DFT results

β-hafnium molybdate (C2/c, No. 15), +1.5% [100] uniaxial strain by HSE06 hybrid DFT → unit-cell parameter a 11.50 angstrom, b lattice parameter 7.930 angstrom, c-axis length 7.458 angstrom, density 5.784 g/cm3, ⟨dNN⟩ 1.816 angstrom, min. Mo–1NN distance 1.662 angstrom; vs lab value: HfMo2O8 (C2/c): a = 11.414, b = 7.91, c = 7.439 Å (powder X-ray diffraction, on the paper's own axes)
Ir5RhSi4 (C2/m, No. 12), biaxially strained by +3.6% in the (001) plane by r2SCAN meta-GGA → unit-cell parameter a 12.77 angstrom, b lattice parameter 4.131 angstrom, c-axis length 6.823 angstrom, density 13.19 g/cm3, ⟨dNN⟩ 2.419 angstrom, min. Ir–1NN distance 2.385 angstrom
AlBAs2 (R3m, No. 160), -3% [1-100] uniaxial strain by r2SCAN meta-GGA → unit-cell parameter a 3.619 angstrom, c-axis length 18.65 angstrom, density 4.338 g/cm3, ⟨dNN⟩ 2.166 angstrom, min. As–1NN distance 2.075 angstrom, largest As–ligand distance in the first coordination shell 2.461 angstrom
MgHfPd2 (Fm-3m) by r2SCAN meta-GGA → unit-cell parameter a 6.477 angstrom, density 10.16 g/cm3, ⟨dNN⟩ 2.804 angstrom